NaInO₂ (sodium indium oxide) (space group No. 166) / r²SCAN+D4 (remark: without LO-TO splitting) / highest Γ-point phonon frequency: 498 cm-1
Zr-Al compound Zr₂Al (space group No. 140) / r2SCAN / unit-cell parameter a: 6.831 Å / lattice parameter c: 5.408 Å / density ρ: 5.513 g/cm^3 / average nearest-neighbour interatomic distance: 2.852 Å / shortest bond length from Al to its first coordination sphere: 2.704 Å / d_max from Al to its first coordination shell: 2.927 Å [experimental value: a = 6.854, c = 5.501 Å (powder, X-ray diffraction); Zr2Al (phase not stated): density 5.654 g/cm³ (X-ray density)]
MgZn₂As₂ (magnesium zinc arsenide) (space group No. 164) / PET-OMat-S (machine-learned potential) / elastic stiffness c44: 16.89 GPa / νH: 0.301 / longitudinal acoustic velocity (polycrystalline average): 4.138 km s⁻¹ / polycrystalline shear wave velocity: 2.208 km s⁻¹ / θD^el: 272.0 K
ZrNi2Cu (space group I-4m2) / EAM (force field) / elastic stiffness c44: 53.47 GPa / νH: 0.390 / longitudinal acoustic velocity (polycrystalline average): 4.320 km s⁻¹ / polycrystalline shear wave velocity: 1.838 km s⁻¹ / θD^el: 262.4 K
NaIn2GaCl4 (space group P2/m) / PBEsol / Voigt–Reuss–Hill shear modulus: 7.66 GPa / Young's modulus (Voigt–Reuss–Hill average): 20.75 GPa / νH: 0.354 / longitudinal acoustic velocity (polycrystalline average): 3.099 km s⁻¹ / polycrystalline shear wave velocity: 1.472 km s⁻¹
ordered LiCl₀.₇₅Br₀.₂₅ (space group No. 221), +2.4% biaxial strain in the (001) plane, other dimensions held / PBEsol (remark: without LO-TO splitting) / highest Γ-point phonon frequency: 305 cm-1
Ga3PAs2 (space group I-4m2), +1.2% biaxial strain in the (001) plane / WC / calculated Eg: 0.56 eV
La2PdZnAs2O2 (space group P-4m2) / PBEsol (remark: without LO-TO splitting) / highest Γ-point phonon frequency: 419 cm-1
CaZr2Co2 (space group I4/mmm) / PBEsol / ΔHf: -0.08 eV per atom
CaMg₂P₂ (calcium magnesium phosphide) (space group No. 164) / GLLB-SC / electron band mass: 0.44 m₀
CaFe2As2 (space group P-3m1) / PBEsol (remark: not the ground state) / average volume per atom: 17.5 Å3/atom
Ba₂AuN (barium gold nitride) (space group No. 166) / PBEsol / calculated Eg: 0.46 eV